First-principles data

At the r2SCAN meta-GGA level, hexagonal CoNi2 [P63/mmc, hexagonal] shows a volume of 10.6 Å³/atom.
According to r2SCAN meta-GGA, monoclinic ScHf3C4 [P2/m, monoclinic] has a volume of 12.9 Å³/atom.
At the r2SCAN meta-GGA level, monoclinic Ca2YAgHg2O6 [P21/m, monoclinic] shows a volume of 17.0 Å³/atom.
At the r2SCAN meta-GGA level, SrHfN2 [P63/mmc] shows a volume of 14.2 Å³/atom.
At the r2SCAN meta-GGA level, orthorhombic CoGaB [Cmcm, orthorhombic] shows a volume of 10.5 Å³/atom.
According to revTPSS, hexagonal TbNi3GaB [P6/mmm, hexagonal] has a volume of 12.7 Å³/atom.
At the r2SCAN meta-GGA level, Sc5Ti2B8C2H2 [R-3m] shows a volume of 10.0 Å³/atom.
At the HSE06 hybrid DFT level, tetragonal La2MoO6 [I-42m, tetragonal] shows a volume of 16.5 Å³/atom. Experimentally, it has a volume of 14.85 Å³/atom (diffraction).